| Formula | Space group | System | Theory | Remark | Result | measured |
|---|---|---|---|---|---|---|
| Mn4GaC2As | P-6m2 | - | r2SCAN | - | volume 11.5 Å³ per atom | - |
| tetragonal BaLaS2F | P4/nmm | - | HSE06 | - | calculated VBM–CBM gap 1.35 eV | - |
| orthorhombic CsInTe2 | Ama2 | - | TPSS | - | calculated VBM–CBM gap 1.72 eV | CsInTe2 (I4/mcm): band gap = 2.16 eV |
| triclinic CuFeCl3Br | P1 | - | r2SCAN | - | volume 26.3 Å³ per atom | - |
| orthorhombic SnH3Br | Pmn2_1 | - | r²SCAN+D3(BJ) | - | volume 18.9 Å³ per atom | - |
| cubic W6SnPb | Pm-3 | - | v2-sregTM | - | calculated VBM–CBM gap 0.00 eV | - |
| monoclinic CCl3F3Ge | C2/m | - | rVV10 | - | formation energy per atom -1.30 eV per atom | - |
| orthorhombic Ge3SeTe2 | Pmmn | - | HSE12 | - | calculated VBM–CBM gap 0.74 eV | - |
| rhombohedral Ba6Ni5O15 | R32 | at a pressure of 9 GPa | BEEF-vdW | - | net magnetization 0.08 μB per atom | - |
| trigonal Cr4Ge2CN | P-3m1 | FM ordering | PBEsol | - | net magnetization 0.12 μB per atom | - |
| HfMnSb | P4/nmm | - | N12 | - | formation energy per atom -0.45 eV per atom | - |
| cubic Cu3N | - | +1.6% (110) biaxial strain, out-of-plane dimension fixed | HSE06 | - | calculated minimum vertical band gap 1.732 eV | Cu3N (Pm-3m): smallest direct gap = 2.15 eV (film, deposited in pure N2 at 5.0 Pa, Tauc plot) |
| rhombohedral In2S2Te | R3m | [0001] axis strained uniaxially by -1.5% | LDA | - | electronic DOS in a window of about ±0.2 eV centered on the Fermi energy 0.253 states/eV per atom | - |
| monoclinic Pt2BiSbAs2 | P2_1 | - | MS2 | - | electronic DOS in a window of about ±0.4 eV centered on the Fermi energy 0.183 states/eV per atom | - |
| orthorhombic MnPtFe4 | Cmmm | - | PET-OMat-S (machine-learned potential) | - | incompressibility 141 GPa | - |
| monoclinic C6H14Cl4CoP2 | P2_1/c | - | r²SCAN+D3(BJ) | - | crystallographic density D_x 1.894 g/cm³; average distance from each atom to its closest neighbor 1.351 Å; cell parameter a 9.371 Å; b 7.136 Å; unit-cell parameter c 18.30 Å; β angle of the conventional unit cell 90.89 degrees | - |
| orthorhombic Ta2TiGe | Cmcm | - | HSE06 | - | calculated VBM–CBM gap 0.00 eV | - |
| Ru2RhCo4Ni | P4/mmm | - | r2SCAN | doubtful | volume 12.3 Å³ per atom | - |
| monoclinic C5H5FAtN | P2_1/m | - | r²SCAN+D4 | - | volume 14.3 Å³ per atom | - |
| monoclinic Ba2Si3O8 | P2_1 | (001) plane strained biaxially by -0.75% | PET-OMAD-S (machine-learned potential) | - | volume 15.5 Å³ per atom | unstrained Ba2Si3O8 (P21): volume = 15.67 Å³/atom (diffraction) |
| triclinic C34H42N6NiS4 | P-1 | at a pressure of 3 GPa | DD-r²SCANH | - | calculated VBM–CBM gap 2.04 eV | - |
| In4GaP4Sb | R3m | - | LDA | - | calculated VBM–CBM gap 0.00 eV | - |
| rhombohedral ZnSb2Te | R3m | - | PBEsol+D3 | without LO-TO splitting | highest phonon wavenumber at q = 0 (without LO–TO splitting) 211 cm^-1 | - |
| monoclinic Sr2Co2As3 | C2/m | - | PBE | - | largest local spin magnetic moment μ_spin 0.060 μB | - |
| orthorhombic Na2PdS2 | Cmc2_1 | - | PET-OMat-S (machine-learned potential) | - | shear modulus (VRH average) 14.80 GPa; VRH Young's modulus 39.41 GPa; isotropic Poisson ratio (VRH) 0.331; longitudinal acoustic velocity (polycrystalline average) 4.091 km s⁻¹; transverse acoustic velocity v_T in polycrystalline form 2.055 km s⁻¹; θ_D from the mean sound velocity 250.7 K | - |
| L12 TiPt3 | Pm-3m | [110] axis strained uniaxially by -1% | r2SCAN | - | crystallographic density D_x 17.46 g/cm³; average distance from each atom to its closest neighbor 2.747 Å; minimum distance from Pt to its nearest neighbors 2.747 Å; distance from platinum to the furthest atom in its first coordination sphere 2.778 Å; avg. transverse strain ε_T 0.296 % | - |
| monoclinic V2Cr2C3 | C2/m | - | PET-OMat-S (machine-learned potential) | - | volume 9.9 Å³ per atom | - |
| orthorhombic VSi2C3 | Cmc2_1 | Cmc21-type order, 56% pairs of dissimilar atoms | PBEsol | - | calculated VBM–CBM gap 0.00 eV | - |
| tetragonal Dy2CuO4 | I4/mmm | - | SevenNet-l3i5 (machine-learned potential) | - | volume 12.6 Å³ per atom | - |
| rhombohedral CaPdCl6 | R-3m | cell parameters taken from SrPdCl6 | M05-2X | doubtful: the run may have ended in a false, metastable or unconverged electronic or spin state | calculated VBM–CBM gap 4.18 eV | - |
| monoclinic ordered In0.8Al0.2N | Cm | (001) plane strained biaxially by -1.5% | GFN1-xTB (tight binding) | - | volume 16.0 Å³ per atom | - |
| monoclinic AgZnBi | C2/m | +2.4% (010) biaxial strain, out-of-plane dimension fixed | r²SCAN+SOC | - | electronic DOS in a window of about ±0.2 eV centered on the Fermi energy 0.266 states/eV per atom | - |